Computed values

According to HSE06@PBE, $\mathrm{N_{i}}^{×}$ in CuAu-ordered Al$_{0.5}$Ga$_{0.5}$N (32 atoms per supercell) (remark: doubtful) has a computed widest gap near the Fermi level of 2.386 eV. At the DFT-PBEsol level, Mn substituting for Mo in C15 ZrMo2 in Fd-3m (1 in 16) shows a substitution energy of 0.09 eV. According to DFT-r2SCAN, a 2D sheet of α-GeSe in No. 62 (4-layer-thick film) has an ionization energy of 4.74 eV. In the lab, GeSe (orthorhombic (GeS-type, Pnma)) shows an ionisation energy of 5.47 eV (photoemission). According to DFT-PBEsol, the (0 0 1) surface plane of CrF$_{2}$ in No. 14 (4.7 Å thick) has a surface energy of 0.78 J/m2. According to DFT-HSE06, $\mathrm{Zr_{La}}$ (site 1 of 5) in La$_{5}$O$_{9}$Y in No. 156 (6.67% Zr doping) has a computed widest gap near the Fermi level of 4.943 eV, a computed gap between filled and empty levels of 0.000 eV, a net spin moment of the cell of 1 μB and a largest spin moment on one atom of 0.077 μB. According to DFT-HSE06, the (1 0 0) surface plane of HfO$_{6}$RuSr$_{2}$ in No. 87 (11.4 Å thick) has a net moment of 0.20 μB/atom. At the DFT-r2SCAN level, Cl substituting for Se (next to 1 Pt and 2 Zr) in a sheet of ZrPtS2Se2 (8.33% Cl) (remark: doubtful) shows a work function of 6.11 eV. At the revPBE level, Al substituting for Si in SnSi4Ge5 in I-4 (1 in 12) (remark: doubtful: it includes the strain energy of another functional's geometry) shows a substitution energy of 0.27 eV. At the DFT-PBE level, the (110) surface of B2 RuAl in Pm-3m (6.4 Å film) shows a mean distance to the nearest neighbour of 2.581 Å, a distance between the film's outermost nuclei of 4.218 Å and a shortest distance between two atoms of 2.574 Å. At the AM05 level, Mg$_{2}$O$_{8}$SiSnZn$_{2}$ in No. 44 (remark: doubtful) shows a hole mass (harmonic mean over directions) of 2.117 m_e. At the DFT-PBE level, a (11$\bar{2}$0)-oriented film of Ni (approx. thickness 8 Å, Co instead of the outermost Ni) shows a net moment of 1.04 μB/atom. At the optB88-vdW level, $\mathrm{Ti_{Tl}}$ (next to 1 As and 3 P) in AlAsPTl in No. 160 (1 out of 8) (remark: doubtful: it includes the strain energy of another functional's geometry) shows a substitution energy of -1.37 eV.